r²SCAN+rVV10 run on monoclinic AgSbTe (space group C2/m, No. 12) finished: E_form = 0.03 eV atom⁻¹
r²SCAN with independent particles and HSE06's gap run on BaCu2O2 (space group I41/amd), gap: HSE06, wavelength: 589, thickness: 500 finished: variation of the optical absorption onset with polarisation = 0.70 eV, linear absorption coefficient at a wavelength of 589 nm = 0.00 per μm, photovoltaic efficiency limit for an absorber thickness of 500 nm = 7.2 %, independent-particle electronic dielectric constant = 4.99
HSE06 hybrid DFT run on GdAuTe2 (space group P3m1) finished: calculated VBM–CBM gap = 0.98 eV
a hybrid's calculation of manganese's light (HSE06 ΔSCF on r²SCAN+U's structure, scaled to measurement) run on CdSiN2 (space group I-42d) finished: Mn²⁺ photoluminescence (PL) energy = 2.035 eV
r2SCAN meta-GGA run on tetragonal Nb4Si3W (space group I4/mcm, No. 140), (101) surface plane finished: surface energy σ = 2.62 J m⁻²
r²SCAN+rVV10 run on CaZn7O8 (space group P3m1) finished: E_form = -1.82 eV atom⁻¹
r2SCAN meta-GGA run on monoclinic CaO9Ru2Sr3 (space group P2_1/c, No. 14) finished: D_calc = 5.48 g cm⁻³, energy relative to competing phases = -31 meV per atom, cohesive energy = 5.40 eV atom⁻¹
r2SCAN meta-GGA run on tetragonal Be4CdTe5 (space group I-4m2, No. 119) finished: average volume per atom = 25.0 Å3/atom